Calculated properties

crystal & symmetry & theory & result & measured \\
\hline
monoclinic Ca(N$_{2}$H$_{4}$)$_{2}$(BH$_{4}$)$_{2}$ & C2/m, No. 12 & r2SCAN+rVV10 & gap slope with pressure -10.6 meV/GPa; calculated gap slope with log volume 0.22 eV; calculated least direct gap slope with log volume 0.35 eV; hydrostatic bulk modulus 20.6 GPa & - \\
MgZrIrAl & F-43m & DFT (r2SCAN) & gap slope with pressure 16.5 meV/GPa; calculated gap slope with log volume -2.48 eV; calculated least direct gap slope with log volume -2.22 eV; hydrostatic bulk modulus 150 GPa & - \\
orthorhombic K$_{3}$ScSb$_{2}$ (potassium scandium antimonide) & Ibam, No. 72 & r2SCAN+rVV10 & gap slope with pressure -39.6 meV/GPa; calculated gap slope with log volume 0.61 eV; calculated least direct gap slope with log volume 0.61 eV; hydrostatic bulk modulus 15.5 GPa & - \\
monoclinic SrYGaS$_{4}$ (strontium yttrium gallium sulfide) & P2$_{1}$/m, No. 11 & DFT (r2SCAN) & gap slope with pressure -64.9 meV/GPa; calculated gap slope with log volume 2.69 eV; calculated least direct gap slope with log volume 1.13 eV; hydrostatic bulk modulus 41.4 GPa & - \\
cubic Ag$_{3}$NbTe$_{4}$ (silver niobium telluride) & P$\bar{4}$3m, No. 215 & r2SCAN+rVV10 & gap slope with pressure -23.5 meV/GPa; calculated gap slope with log volume 0.55 eV; calculated least direct gap slope with log volume 0.17 eV; hydrostatic bulk modulus 23.4 GPa & - \\
AuCa$_2$N & #160 & DFT (r2SCAN) & gap slope with pressure -28.1 meV/GPa; calculated gap slope with log volume 1.72 eV; calculated least direct gap slope with log volume 2.20 eV; hydrostatic bulk modulus 60.9 GPa & - \\
cubic MnGa$_{2}$O$_{4}$ (manganese gallium oxide) & Fd$\bar{3}$m, No. 227 & r2SCAN+U & gap slope with pressure 18.9 meV/GPa; calculated gap slope with log volume -3.50 eV; calculated least direct gap slope with log volume -3.58 eV; log moment slope with log volume 0.04; hydrostatic bulk modulus 186 GPa & - \\
YF3 & Pm-3m & DFT (r2SCAN) & gap slope with pressure 30.8 meV/GPa; calculated gap slope with log volume -2.39 eV; hydrostatic bulk modulus 77.6 GPa & - \\
tetragonal Zr$_{2}$RuPtSb$_{2}$ (zirconium ruthenium platinum antimonide) & I$\bar{4}$2d, No. 122 & DFT (r2SCAN) & gap slope with pressure 9.6 meV/GPa; calculated gap slope with log volume -1.43 eV; calculated least direct gap slope with log volume -1.09 eV; hydrostatic bulk modulus 149 GPa & - \\
low clinoenstatite MgSiO$_{3}$ & - & DFT (r2SCAN) & gap slope with pressure 38.1 meV/GPa; calculated gap slope with log volume -4.29 eV; calculated least direct gap slope with log volume -4.29 eV; hydrostatic bulk modulus 113 GPa & bulk modulus 111.1 GPa (single crystal, single-crystal X-ray diffraction under pressure) \\
SrVSi2O6 & C2/c & r2SCAN+U & gap slope with pressure 3.5 meV/GPa; calculated gap slope with log volume -0.43 eV; calculated least direct gap slope with log volume -0.53 eV; log moment slope with log volume 0.11; hydrostatic bulk modulus 123 GPa & - \\
PbBPO5 & P3121 & DFT (r2SCAN) & gap slope with pressure 59.5 meV/GPa; calculated gap slope with log volume -6.02 eV; hydrostatic bulk modulus 101 GPa & - \\
BaFe2(P2O7)2 & P-1 & r2SCAN+U & gap slope with pressure 39.1 meV/GPa; calculated gap slope with log volume -2.13 eV; calculated least direct gap slope with log volume -2.11 eV; log moment slope with log volume 0.00; hydrostatic bulk modulus 54.6 GPa & - \\
monoclinic YSb$_{3}$S$_{6}$ & P2$_{1}$/m, No. 11 & r2SCAN+rVV10 & gap slope with pressure -77.4 meV/GPa; calculated gap slope with log volume 2.44 eV; calculated least direct gap slope with log volume 2.26 eV; hydrostatic bulk modulus 31.5 GPa & - \\
trigonal LaPtCrO$_{6}$ (lanthanum platinum chromium oxide) & P$\bar{3}$1c, No. 163 & DFT (r2SCAN) & gap slope with pressure 6.1 meV/GPa; calculated gap slope with log volume -0.87 eV; calculated least direct gap slope with log volume -1.15 eV; log moment slope with log volume 1.38; hydrostatic bulk modulus 144 GPa & - \\
monoclinic NiCr$_{2}$S$_{4}$ (nickel chromium sulfide) & C2/m, No. 12 & DFT (r2SCAN) & gap slope with pressure -31.8 meV/GPa; calculated gap slope with log volume 2.54 eV; calculated least direct gap slope with log volume 1.46 eV; log moment slope with log volume 0.47; hydrostatic bulk modulus 79.9 GPa & - \\
tetragonal Tl$_{3}$CoCl$_{5}$ (thallium cobalt chloride) & I4/mcm, No. 140 & r2SCAN+U+rVV10 & gap slope with pressure -169 meV/GPa; calculated gap slope with log volume 4.07 eV; calculated least direct gap slope with log volume 3.93 eV; log moment slope with log volume 0.01; hydrostatic bulk modulus 24.2 GPa & - \\
monoclinic KSb$_{2}$F$_{7}$ & P2$_{1}$/c, No. 14 & r2SCAN+rVV10 & gap slope with pressure -6.3 meV/GPa; calculated gap slope with log volume 0.17 eV; hydrostatic bulk modulus 26.2 GPa & - \\
trigonal BaZnO$_{2}$ (barium zinc oxide) & P3$_{1}$21, No. 152 & DFT (r2SCAN) & gap slope with pressure 40.0 meV/GPa; calculated gap slope with log volume -3.72 eV; calculated least direct gap slope with log volume -3.69 eV; hydrostatic bulk modulus 93.0 GPa & - \\
demicheleite-(Br) (BiSBr) & - & r2SCAN+rVV10 & gap slope with pressure -43.1 meV/GPa; calculated gap slope with log volume 1.07 eV; calculated least direct gap slope with log volume 0.06 eV; hydrostatic bulk modulus 24.7 GPa & - \\
ZnCoTi(PO4)3 & R3c & r2SCAN+U & gap slope with pressure 28.3 meV/GPa; calculated gap slope with log volume -4.13 eV; calculated least direct gap slope with log volume -4.11 eV; log moment slope with log volume 0.00; hydrostatic bulk modulus 146 GPa & - \\
thortveitite-type Sc$_{2}$Si$_{2}$O$_{7}$ & - & DFT (r2SCAN) & gap slope with pressure 28.2 meV/GPa; calculated gap slope with log volume -4.81 eV; calculated least direct gap slope with log volume -5.60 eV; hydrostatic bulk modulus 171 GPa & - \\
monoclinic C$_{6}$H$_{6}$CdN$_{8}$O$_{4}$ & C2/c, No. 15 & r2SCAN+rVV10 & gap slope with pressure -43.7 meV/GPa; calculated gap slope with log volume 0.87 eV; hydrostatic bulk modulus 19.9 GPa & - \\
Cs2Rb2IrO4 & C2/m & DFT (r2SCAN) & gap slope with pressure -25.6 meV/GPa; calculated gap slope with log volume 0.63 eV; calculated least direct gap slope with log volume 0.54 eV; log moment slope with log volume 0.06; hydrostatic bulk modulus 24.7 GPa & - \\